Calculated properties

With DFT-PBEsol, we obtain for the neutral In vacancy in InGa2AlO6 in #146 (40-atom cell) a theoretical maximum gap around the Fermi energy of 2.422 eV and a theoretical E_LUMO − E_HOMO of 0.000 eV.
With HSE06+D3(BJ), we obtain for an O atom occupying a Cl lattice site in Cs2ClBr in #123 (1 in 8) (remark: doubtful) a theoretical maximum gap around the Fermi energy of 3.594 eV.
With PBE+rVV10L, we obtain for a F atom occupying an O lattice site (site 1 of 4) in HfSi3O8 in #5 (1 in 16) a theoretical maximum gap around the Fermi energy of 3.938 eV and a theoretical E_LUMO − E_HOMO of 0.000 eV.
Calculations on the neutral Ti vacancy in TiSiO4 in #216 (24-atom cell) with DFT (r2SCAN) yield a theoretical maximum gap around the Fermi energy of 2.332 eV and a theoretical E_LUMO − E_HOMO of 1.508 eV.
With hybrid DFT (HSE06), we obtain for a P atom occupying a Se lattice site (next to 3 Cd and 1 Zn) in CdZnSSe in #156 (1 in 8) a theoretical maximum gap around the Fermi energy of 1.308 eV and a theoretical E_LUMO − E_HOMO of 0.000 eV. Experimentally, Cd0.5Zn0.5S0.5Se0.5 (wurtzite, P63mc) has a band gap of 2.45 eV (film, 300 K, optical transmission).
With MS2, we obtain for NaBeAs in #194 a theoretical maximum gap around the Fermi energy of 1.709 eV and a theoretical E_LUMO − E_HOMO of 1.709 eV.
Calculations on an Ag atom occupying a Pb lattice site in β-PbF2 (1 in 8) with DFT-PBEsol yield a theoretical maximum gap around the Fermi energy of 4.257 eV and a theoretical E_LUMO − E_HOMO of 0.000 eV. When undoped PbF2 (cubic, Fm-3m) is measured, the band gap is 5.0 eV.
Calculations on a Nb atom occupying a Ti lattice site in tausonite (SrTiO3) (1 in 8) with hybrid DFT (HSE06) (remark: doubtful: the k-mesh, or the interpolation on it, may be too coarse) yield a theoretical maximum gap around the Fermi energy of 3.074 eV, a total spin magnetic moment of the cell of 0.500 Bohr magnetons and a maximum atom-resolved spin moment of 0.167 Bohr magnetons. As measured, undoped SrTiO3 (Pm-3m) has a band gap of 3.2 eV (bulk).
With DFT (r2SCAN), we obtain for CdZn3S2Se2 in #156 a theoretical maximum gap around the Fermi energy of 1.826 eV and a theoretical E_LUMO − E_HOMO of 1.826 eV.
Calculations on Hf2TiS6 in #12 with hybrid DFT (HSE06) yield a theoretical maximum gap around the Fermi energy of 1.292 eV and a theoretical E_LUMO − E_HOMO of 1.292 eV.
With DFT (LDA), we obtain for a Hf atom occupying a Zr lattice site (next to 6 O) in Zr2O3Se in #25 (1 in 8) a theoretical maximum gap around the Fermi energy of 1.178 eV and a theoretical E_LUMO − E_HOMO of 1.178 eV.
With hybrid DFT (HSE06), we obtain for a Ti atom occupying a Sn lattice site in anatase-type SnO2 (1 in 10) a theoretical maximum gap around the Fermi energy of 3.865 eV and a theoretical E_LUMO − E_HOMO of 3.865 eV. As measured, SnO2 (P42/mnm) has a band gap of 3.6 eV (n-type).